formula	symmetry	system	functional	remark	result	measured
TiZrO4	R-3m	at 5 GPa	r²SCAN	-	(V − V<sub>0</sub>)/V<sub>0</sub> -1.848 %	-
Y<sub>2</sub>PF<sub>3</sub>	Cmmm, No. 65	-	r²SCAN	without LO-TO splitting	maximum zone-center phonon frequency (no LO-TO splitting) 518 cm-1	-
In<sub>3</sub>P<sub>2</sub>As	P3m1, No. 156	-	LDA	-	average volume per atom 25.7 A^3/atom	-
chalcopyrite AgAlSe<sub>2</sub>	I-42d, No. 122	-	PBE	-	average volume per atom 25.3 A^3/atom	volume = 23.83 Å³/atom (diffraction)
AgInCr<sub>4</sub>Se<sub>8</sub>	F-43m, No. 216	-	PBE	-	total magnetic moment per atom 0.86 μB/atom	-
Ta2O5	Pmmn	+2% biaxial strain in the (100) plane	HSE06@PBE	-	calculated bandgap energy 4.35 eV	unstrained Ta2O5 (Amm2): band gap = 4.0 eV (powder, diffuse reflectance)
Sb<sub>8</sub>Te<sub>9</sub>	R-3m, No. 166	uniaxially strained by -2% along [11-20]	PBE+D3(BJ)	-	calculated bandgap energy 0.00 eV	-
Ga<sub>2</sub>Al<sub>2</sub>P<sub>3</sub>As	Pm, No. 6	(100)-plane biaxial strain: +1.2%	PBEsol	-	calculated direct band gap 1.286 eV	-
CoNi<sub>2</sub>Fe<sub>3</sub>	P3m1, No. 156	-	PET-OMat-S (machine-learned potential)	-	B<sub>0</sub> 182 GPa	-
GeSi4	Cm	+1% biaxial strain in the (100) plane, other dimensions held	PBE	-	calculated direct band gap 0.966 eV	-
Cs<sub>2</sub>LiBiBr<sub>6</sub>	P4/mmm, No. 123	-	PBEsol	-	average volume per atom 35.8 A^3/atom	-
BaSn<sub>2</sub>PAs	P4mm, No. 99	-	r²SCAN	-	E<sub>f</sub> -0.29 eV atom⁻¹	-
HgGeSe2	Pmn21	-2.4% biaxial strain in the (001) plane	PBEsol	-	lattice parameter a 3.822 Å; lattice parameter b 4.451 Å; unit-cell edge length c 10.72 Å; volumetric mass density 7.854 g/cm^3; average nearest-neighbor distance ⟨d<sub>NN</sub>⟩ 2.524 Å; d<sub>min</sub>(Se–first shell) 2.469 Å	-
Mn<sub>2</sub>OSe	P-4m2, No. 115	(001)-plane biaxial strain: +2%	HSEsol	-	total magnetic moment per atom 0.00 μB/atom	-
CdZnO<sub>2</sub>	P3m1, No. 156	+2.25% biaxial strain in (0001), no Poisson relaxation	r²SCAN	-	calculated bandgap energy 0.38 eV	-
fcc Cu	-	-	PBEsol	-	near-Fermi-level density of states (DOS, window half-width ≈ 0.2 eV) 0.297 states/eV per atom; average electron speed at the Fermi level 10.96 10⁵ m/s; Voigt–Reuss–Hill shear modulus 58.65 GPa; E<sub>VRH</sub> 157.3 GPa; elastic tensor component C<sub>11</sub> 204.8 GPa; elastic tensor component C<sub>12</sub> 145.0 GPa	shear modulus = 46 GPa (298 K, annealed), Young's modulus = 117 GPa (bulk material), C11 = 168.4 GPa (fcc), C12 = 121.4 GPa (A1, single crystal, 298 K, adiabatic)
Ta<sub>2</sub>Nb<sub>4</sub>AsP<sub>5</sub>	Imm2, No. 44	-	PET-MAD-S 1.6+D3(BJ) (machine-learned potential)	-	average volume per atom 15.9 A^3/atom	-
SrPbTi<sub>2</sub>O<sub>6</sub>	Pmm2, No. 25	-	mBJ	doubtful	harmonic average of the effective mass of holes over crystal directions 1.642 m₀	-
1T-VS<sub>2</sub>	-	using the CrS<sub>2</sub> cell parameters	PBE	-	average electron speed at the Fermi level 1.489 10⁵ m/s; maximum local spin moment 1.352 μB	-
NbMoRuCo	Pmmm, No. 47	(100)-plane biaxial strain: -0.5%	PET-OMat-S (machine-learned potential)	-	average volume per atom 14.5 A^3/atom	-
MgZnGe<sub>2</sub>O<sub>6</sub>	R3, No. 146	-	r2SCAN+rVV10	-	lowest zone-center optical phonon frequency (negative if imaginary) 142.9 cm-1	-
anti-K2NiF4-type Ba<sub>4</sub>Sb<sub>2</sub>O	-	uniaxially strained by -3% along [110]	PBE+D3(BJ)	-	calculated direct band gap 0.781 eV	-
Ti2CuNiAl8	P4/mmm	-	EAM (force field)	-	lowest zone-center optical phonon frequency (negative if imaginary) -115.1 cm-1	-
RbScCuN2	P-4m2	+3.6% shear strain between [100] and [001]	PBE	-	total magnetic moment per atom 0.13 μB/atom	-